Computed values

| formula | symmetry | system | theory | remark | result | experiment |
|---|---|---|---|---|---|---|
| Al₃P₂As | P3m1, trigonal | - | LDA | - | calculated minimum vertical band gap 2.281 eV | - |
| FePtPdNi | Pmmm, orthorhombic | -2.4% equibiaxial strain in (100) | EAM (force field) | - | V/N 12.8 Å³/atom | - |
| cubic BaZrO3 | Pm-3m | - | HSE06@PBE | - | calculated bandgap energy 5.10 eV | band gap 5.3 eV (cubic perovskite) |
| brownmillerite-type Sr₂In₂O₅ | - | - | PBEsol | - | formation enthalpy -2.17 eV atom⁻¹ | - |
| NiPdSi2 | P21 | +4.5% biaxial strain in the (100) plane | PBEsol | - | V/N 13.0 Å³/atom | - |
| ScGaO₃ | Cm, monoclinic | -2.4% equibiaxial strain in (010) | CHGNet 0.3.0 (machine-learned potential) | - | V/N 11.3 Å³/atom | - |
| KCu₄O₃ | P4/mmm, tetragonal | - | PBEsol | doubtful | formation enthalpy -0.42 eV atom⁻¹ | - |
| LaCeH₆ | R3̄m, rhombohedral | - | r²SCAN | - | DOS near EF (about ±0.2 eV) 1.065 states/eV per atom; spin polarization near EF 99.59 %; maximum atom-resolved spin moment 0.893 μ_B | - |
| Mo₄S₅Se₃ | Pm, monoclinic | -2.4% equibiaxial strain in (001), other strain components zero | PBE+D3(BJ) | - | strain energy per atom 18.63 meV per atom; ⟨σ∥⟩ (tension positive) -6.904 GPa | - |
| IrCu₃ | C2/m, monoclinic | - | LDA | - | DOS near EF (about ±0.2 eV) 0.677 states/eV per atom; mean carrier speed at the Fermi energy 3.797 10⁵ m/s | - |
| In₃Ga₃NAs₅ | Pm, monoclinic | ε_[001] = -0.8%, uniaxial | PBEsol | - | V/N 22.9 Å³/atom | - |
| AlScO₃ | P3m1, trigonal | 4.5 GPa | r²SCAN | - | V/N 10.7 Å³/atom | AlScO3 (Pnma) at ambient pressure: volume 9.30 Å³/atom (293 K, diffraction) |